First-principles data

RhVO4 (P21212), no spin by r2SCAN+U => crystal density 6.06 g/cm^3
Cu2HgGeTeS3 (Cm) by r2SCAN => B$_0$ 67 GPa
Al2SnO5 (Cm) by r2SCAN => calculated VBM–CBM gap 3.72 eV
SnMo$_2$O$_8$ (P2$_1$3) by r2SCAN => crystal density 3.91 g/cm^3, energy relative to competing phases 32 meV atom⁻¹, cohesive energy 5.37 eV/atom
KGa$_3$Al$_2$SnP$_6$ (P3m1) by HSE06 => enthalpy of formation -0.53 eV/atom
IrGeP (100) surface (Pmn2$_1$) by r2SCAN => E$_{surf}$ 1.61 J m-2
kamiokite (Fe$_2$Mo$_3$O$_8$) by r2SCANh => calculated VBM–CBM gap 1.13 eV; vs experiment: band gap 1.0 eV (polar hexagonal A2Mo3O8 (kamiokite type), single crystal, optical transmittance)
lithium borocarbide (LiBC) (P6$_3$/mmc) by r2SCAN => enthalpy of formation -0.45 eV/atom